DFT results

GW (G0W0@r2SCAN) gives Ba2Bi2O7 in C2/m (-3.6% (010) biaxial strain, out-of-plane dimension fixed) a calculated bandgap energy of 3.12 eV.

SevenNet-0 (machine-learned potential) predicts that Ga2SiGeO6 in P31m (at p = 9 GPa) has a mean atomic volume of 11.7 A^3/atom.

MACE-MPA-0 (machine-learned potential) predicts that La2NiCuSi4 in Amm2 has a Voigt–Reuss–Hill shear modulus of 58.03 GPa, an E_VRH of 143.5 GPa, a VRH Poisson's ratio of 0.236, a longitudinal sound speed in the polycrystalline material of 5.402 km s⁻¹, a polycrystalline transverse sound velocity of 3.176 km s⁻¹ and a Debye temperature Θ_D from the average sound velocity of 396.4 K.

DFT (PBEsol) gives TlRbLi2Te2 in P4mm (on the lattice of CsRbLi2Te2) a Voigt–Reuss–Hill shear modulus of 5.90 GPa, an E_VRH of 14.93 GPa, a c11 of 30.71 GPa, a c12 of 2.03 GPa and a c13 of 5.45 GPa.

optB88-vdW gives VMo3B4 in Cmc21 (Cmc21 ordering, 50% unlike pairs) (remark: doubtful: it includes the strain energy of another functional's geometry) an energy relative to the ordered Pm structure of 3.813 meV per atom.

DFT (PBEsol) predicts that PbSnO3 in R-3 (at the lattice parameters of CaSnO3) has a calculated bandgap energy of 1.81 eV. When unstrained PbSnO3 (Fd-3m) is measured, the band gap is 2.8 eV (powder, UV-vis diffuse reflectance).

MS1 gives CdTiN2 in I-42d a calculated bandgap energy of 2.11 eV.

DFT (r2SCAN) predicts that In4AlPSb4 in R3m has a c33 of 96.78 GPa, a c44 of 21.85 GPa, a VRH Poisson's ratio of 0.289, an empirically predicted hardness H_V of 3.591 GPa, a longitudinal sound speed in the polycrystalline material of 3.927 km s⁻¹ and a polycrystalline transverse sound velocity of 2.139 km s⁻¹.